First-principles data

Calculations on the (010) surface of TaNbO5 [P21/m] (7.7 Å film) with r2SCAN+D3(BJ)-ATM yield a computed band gap E_g of 3.0 eV.

Calculations on a bromine-on-selenium substitution (site 6 of 6) in ordered GaTe0.25Se0.75 [P3m1] (1/18 substitution) with PBE+D3(BJ) yield a unit cell dimension a of 3.874 Å, a lattice parameter c of 32.07 Å, an average distance from the dopant site to its 3 nearest neighbors of 2.693 Å and a ΔV_atom/V_atom of 0.363 %.

Calculations on a neutral vacant platinum site in L1₁-ordered PtCu (supercell of 32 atoms, under platinum-rich conditions) with MACE-MPA-0 (machine-learned potential) yield an E_form of 1.8 eV.

Calculations on the (11-20) surface of CrNi3 [P-6m2] (3.7 Å film) with PBEsol yield a computed band gap E_g of 0.0 eV.

With HSE06@PBE, we obtain for a (0 1 0) slab of ordered Ga0.25Al0.75N [Cm] (d_slab = 7.9 Å) a computed minimum vertical band gap of 3.621 eV. Experiment gives Ga0.25Al0.75N (alloy, P63mc) a band gap of 5.2 eV (film, doped, 295 K, photoluminescence).

With LDA, we obtain for ordered MoSe0.5S1.5 [Cm] a volume of 18 Å³ per atom.

With PBEsol, we obtain for an indium-on-niobium substitution in NbZrO4 [P-4m2] (biaxial ε_∥ = -2.4% on (001), doping level 1/4) a substitution energy of 0.9 eV.

Calculations on a neutral vacant sulfur site (next to 4 Pb and 2 Sn) in SnPb3S4 [Cmmm] (supercell of 32 atoms) with PBEsol yield a mean outward NN displacement Δr around the defect of -0.082 Å and a maximum host-atom displacement Δr_max of 0.222 Å.

With SevenNet-0+D3(BJ) (machine-learned potential), we obtain for ordered W0.25Mo0.75S2 [P-6m2] an elastic tensor component C44 of 15.20 GPa.

Calculations on the (10-10) surface of LaYO3 [R32] (5.2 Å film) with r2SCAN yield a specific surface energy of 1.2 J m⁻².

Calculations on a neutral vacant calcium site in CaAl2CGe [P3m1] (supercell of 30 atoms) with PBEsol yield a mean density of states in a window of roughly ±0.4 eV centred on E_F of 0.180 states/eV per atom.

Calculations on Ge substituting for Sn in K2Sn2O3 [I213] (1 in 8) with PBEsol yield a unit cell dimension a of 8.282 Å, an average distance from the dopant site to its 3 nearest neighbors of 1.884 Å and a ΔV_atom/V_atom of -1.240 %.

Calculations on Pb2GeSi9C12 [P3m1] with PW91 yield a hole effective mass m_h* harmonically averaged over directions of 0.663 m0.

With PBEsol, we obtain for the neutral phosphorus self-interstitial in NbPS [Immm] (pure-element reservoirs, 30-atom supercell) (remark: doubtful: it includes the strain energy of another functional's geometry) an E_form of 3.1 eV.

Calculations on a sheet of HfZrSe3Te [P21/m] (1 layer) with optB88-vdW yield an electron work function of 5.2 eV.

With r2SCAN, we obtain for a (100) film of TiNiSi2 (about 8 Å thick (on the ordered crystal's own axes)) a mean density of states in a window of roughly ±0.2 eV centred on E_F of 0.402 states/eV per atom.

Calculations on a neutral vacant lithium site in Li2CdPd [Fm-3m] (supercell of 32 atoms) with PBEsol yield a mean density of states in a window of roughly ±0.4 eV centred on E_F of 0.317 states/eV per atom.

Calculations on an ultrathin sheet of tetragonal BiOCl (layer count 2) with LDA yield an electron affinity χ of 5.2 eV.

Calculations on PtNi2CuAl6 [P3m1] with r2SCAN+rVV10 yield a mean density of states in a window of roughly ±0.2 eV centred on E_F of 0.202 states/eV per atom.

Calculations on a neutral S-on-Fe antisite in marcasite FeS2 [Pnnm] (under +2% of biaxial strain in the (001) plane, 24-atom cell, Fe-rich) with SevenNet-0 (machine-learned potential) yield an E_form of 4.4 eV.

Calculations on ordered Sn0.25Si0.75O2 [C2] with r2SCAN yield a volume of 15 Å³ per atom.

Calculations on AgInSe2 [P4/nmm] with PET-OMat-S (machine-learned potential) yield a lowest optical phonon frequency at Γ (imaginary shown as negative) of 25.02 cm⁻¹.

With r2SCAN, we obtain for a boron-on-nitrogen substitution (site 2 of 4) in Nb3V2CN4 [Amm2] (12.5% B doping) a unit cell dimension a of 2.790 Å, a b of 2.921 Å, a lattice parameter c of 25.21 Å, an average distance from the dopant site to its 6 nearest neighbors of 2.240 Å and a ΔV_atom/V_atom of 1.786 %.

With PBE, we obtain for a (1 0 0) slab of Au3In [I4/mmm] (d_slab = 4.1 Å) a computed band gap E_g of 0.0 eV.

With r2SCAN, we obtain for an aluminum-on-tin substitution in ordered Sn0.1Si0.9 [R3m] (1/4 substitution) a unit cell dimension a of 3.901 Å, a lattice parameter c of 48.33 Å, an average distance from the dopant site to its 4 nearest neighbors of 2.418 Å and a ΔV_atom/V_atom of -1.109 %.

Calculations on a neutral Cd vacancy in Be3CdS2Te2 [R3m] (32-atom cell, from the pure elements) with r2SCAN+D3(BJ) (remark: doubtful: it includes the strain energy of another functional's geometry) yield an E_form of 2.9 eV.

With MACE-MPA-0+D3(BJ) (machine-learned potential), we obtain for a neutral vacant carbon site (site 2 of 2) in 4H-SiC ((0001) biaxial strain ε = -0.75%, 32-atom cell, C-rich limit) an E_form of 3.2 eV.

Calculations on ScAlAs2 [R-3m] with WC yield a mean density of states in a window of roughly ±0.2 eV centred on E_F of 0.194 states/eV per atom and an average electron speed at the Fermi level of 4.785 10⁵ m/s.

With PBE, we obtain for HfO2 [P42/nmc] a formation energy per atom of -3.4 eV per atom. When HfO2 (phase not stated) is measured, the formation enthalpy is -1113.7 kJ/mol.

Calculations on NbWTi2O8 [Immm] with r2SCAN yield a unit cell dimension a of 5.839 Å, a b of 6.628 Å, a lattice parameter c of 6.820 Å, a mass density of 6.297 g/cm^3, a mean nearest-neighbour distance of 1.975 Å and a minimum distance between any two atoms of 1.961 Å.

With LDA, we obtain for a neutral Nb vacancy in a sheet of NbSe2 (36-atom cell) a thickness t measured between outermost atomic centres of 3.428 Å, a mean outward NN displacement Δr around the defect of 0.007 Å and a maximum host-atom displacement Δr_max of 0.107 Å.

Calculations on HfNi2Si2 [I4/mmm] with r2SCAN yield a computed band gap E_g of 0.0 eV.